Cu3Ge (P-6m2) (-0.75% biaxial strain in the (0001) plane) was studied in PBEsol, where its out-of-plane strain normal to (0001) equals 0.581 %.
Zn3S2Se (P3m1) ((11-20) biaxial strain, ε∥ = +2.4%, ε⊥ = 0) was studied in GW (G₀W₀@PBEsol), where its computed minimum vertical band gap equals 1.962 eV.
BaCaZr2O6 (Cmmm) was studied in PBEsol (remark: doubtful: it includes the strain energy of another functional's geometry), where its formation energy per atom equals -3.44 eV atom⁻¹.
Within Stillinger-Weber (force field), Cd2Zn4S3Te3 (Cm) is found to have a K0 of 71 GPa.
Within PBE, TiW (Pm-3m) (+1% biaxial strain in the (001) plane, other dimensions held) is found to have a near-Fermi-level density of states (DOS, window half-width ≈ 0.2 eV) of 1.719 states/eV per atom, a ⟨vF⟩ of 4.344 10⁵ m/s, an E(ε) − E(0) of 4.154 meV per atom and an average in-plane normal stress (+ tensile, − compressive) of 3.876 GPa.
hexagonal caesium magnesium chloride (ε_[0001] = +1.5%, uniaxial) was studied in HSE03, where its computed E_gap equals 6.16 eV. When unstrained CsMgCl3 (P63/mmc) is measured, the band gap is 8.5 eV.
Within PET-MAD-S 1.6 (machine-learned potential), MgHg2Zn5Te8 (P3m1) is found to have a formation energy per atom of -0.54 eV atom⁻¹.
Within PET-OMAD-S (machine-learned potential), Ga5AlAs6 (Cm) is found to have a frequency of the lowest Γ-point optical mode (negative values denote imaginary frequencies) of 51.54 cm^-1.
Within PBEsol, BaPbZr2O6 (Amm2) is found to have a mean atomic volume of 14.6 Å3/atom.
K2SnCl6 (P21/c) (+1.6% biaxial strain in the (010) plane) was studied in PBEsol, where its mean atomic volume equals 28.4 Å3/atom. In experiments on unstrained K2SnCl6 (P4/mnc), the volume is 27.61 Å³/atom (diffraction).
RuCoNi2Si8 (Cmmm) (biaxially strained by +0.75% in the (001) plane) was studied in r2SCAN, where its near-Fermi-level density of states (DOS, window half-width ≈ 0.4 eV) equals 0.239 states/eV per atom, its E(ε) − E(0) equals 1.290 meV per atom and its average in-plane normal stress (+ tensile, − compressive) equals 2.284 GPa.
Within rSCAN, Cd4Hg2S3Se3 (P3m1) (remark: doubtful: it includes the strain energy of another functional's geometry) is found to have a formation energy per atom of -0.58 eV atom⁻¹.